crystal  symmetry  experiment  method  remark  formation energy [eV atom⁻¹]
orthorhombic SrSnPbTe₃  #44  -  SCAN+rVV10  -  -0.82
orthorhombic Ga₆As₅Sb  #25  -  r2SCAN  -  -0.40
chromatite (CaCrO₄)  -  formation enthalpy = -1379 kJ/mol (tetragonal)  PBEsol  -  -2.45
monoclinic In₂PbI₄  #12  -  BEEF-vdW  doubtful: it includes the strain energy of another functional's geometry  -0.73
orthorhombic Sn₂Pb₂S₃Se  #47  -  PET-OMat-S (machine-learned potential)  -  -0.48
Y2ZrIn2  Immm  -  LDA  doubtful: it includes the strain energy of another functional's geometry  -0.32
Hg2Zn3Se4Te  R3m  -  r2SCAN  -  -0.52
tetragonal Ca₆AgAuSn₄  #139  -  LDA  doubtful: it includes the strain energy of another functional's geometry  -0.71
ZrTi2Co6Ge3  Immm  -  PBEsol  -  -0.52
triclinic Pt₁₀PbGe  #2  -  r²SCAN+rVV10  doubtful: it includes the strain energy of another functional's geometry  -0.08
HfZr3B4  Cm  -  RPA@r²SCAN  -  -0.73
monoclinic TaHf₂Mo₃Al₂  #5  -  SevenNet-l3i5 (machine-learned potential)  -  -0.26
rhombohedral TiNb₂GaC₃  #160  -  r²SCAN+SOC  doubtful: it includes the strain energy of another functional's geometry  -0.17
cubic Cu₂Sb  #225  Cu2Sb (P4/nmm): formation enthalpy = -12 kJ/mol (thermochemical compilation)  PBEsol  -  0.18
tetragonal SrCo₂Ge₂  #139  -  HSE06  -  -0.20
tetragonal BaZnGa₂Mg  #119  -  HSE06  doubtful: it includes the strain energy of another functional's geometry  -0.34
tetragonal Rh₂Cd₃AuZn₆  #107  -  vdW-DF-C09  doubtful: it includes the strain energy of another functional's geometry  -0.14
orthorhombic Ta₂Mn₂Ir₃Rh  #69  -  PBEsol  -  -0.48
cubic BeCd₃Se₄  #215  -  PBEsol  -  -0.59
orthorhombic Sn₂CGe  #42  -  r2SCAN  -  0.57
rhombohedral PbMoF₆  #148  -  optB86b-vdW  doubtful: it includes the strain energy of another functional's geometry  -2.46
orthorhombic Mg₂Pd₂Al  #71  -  r2SCAN  -  -0.65
orthorhombic NbV₂C  #63  -  SevenNet-l3i5 (machine-learned potential)  -  -0.24
monoclinic BiP₃S₆  #11  -  PET-MAD-S 1.6+D3(BJ) (machine-learned potential)  -  -0.19
tetragonal W₄PdSi₅  #123  -  PBEsol  -  -0.07
NbCu3  P4/nmm  -  HSE06  -  0.04
monoclinic CaGeP₂O₈  #12  -  MACE-MPA-0 (machine-learned potential)  -  -2.48
rhombohedral RbKBaSnI₆  #146  -  AM05  -  -1.34
Y2CF2  P-3m1  -  r2SCAN  -  -2.74
In2AlNSb2  I-4m2  -  r2SCAN  -  0.06
rhombohedral La₂PtAu  #160  -  r2SCAN  -  -1.03
tetragonal Ta₃VPd₄  #107  -  r2SCAN  -  -0.31